| crystal | symmetry | system | method | volume [Å³/atom] | experimental value |
|---|---|---|---|---|---|
| NaLi<sub>3</sub>H<sub>4</sub> | #47 | ε<sub>biax</sub> = -1.5% in the (100) plane | DFT-PBE | 9.4 | - |
| Ta<sub>3</sub>VPt<sub>9</sub>Cu<sub>3</sub> | #187 | - | DFT-PBE | 15.3 | - |
| CuSbTe<sub>2</sub> | #160 | at 4 GPa | DFT (LDA) | 23.4 | - |
| Pb<sub>2</sub>HfZrO<sub>6</sub> | #160 | - | SevenNet-l3i5+D3(BJ) (machine-learned potential) | 14.7 | - |
| HfO<sub>2</sub> | #181 | - | DFT-PBE | 24.9 | HfO2 (P21/c): volume 11.53 Å³/atom (diffraction) |
| AlB5P6 | Amm2 | at 3 GPa | GFN1-xTB (tight binding) | 15.7 | - |
| Ga<sub>3</sub>P<sub>2</sub>As | #44 | - | DFT-r2SCAN | 21.0 | - |
| VWO<sub>5</sub> | #31 | treated as non-magnetic | DFT-PBE | 13.1 | - |
| PbIrPAs | #156 | - | WC | 23.7 | - |
| MgZnO<sub>2</sub> | #160 | ε<sub>biax</sub> = +2.4% in the (0001) plane | r2SCAN+D3(BJ)-ATM | 12.1 | - |
| ScIn2GaN4 | Cmmm | +2.4% biaxial strain in the (001) plane | CHGNet 0.3.0+D3(BJ) (machine-learned potential) | 11.9 | - |
| GeSiN<sub>2</sub>O | #8 | under uniaxial strain of -3% in the [100] direction | PET-OMat-S (machine-learned potential) | 12.8 | - |
| Ag<sub>2</sub>ZnPbS<sub>4</sub> | #121 | - | DFT-PBE | 24.4 | - |
| ScFePd | #74 | - | MACE-MPA-0 (machine-learned potential) | 16.2 | - |
| TiVO4 | Cmmm | -2.4% biaxial strain in the (100) plane | MACE-MPA-0 (machine-learned potential) | 10.2 | - |
| In3NP2 | Pm | -2.4% biaxial strain in the (001) plane | PET-OMat-S (machine-learned potential) | 21.7 | - |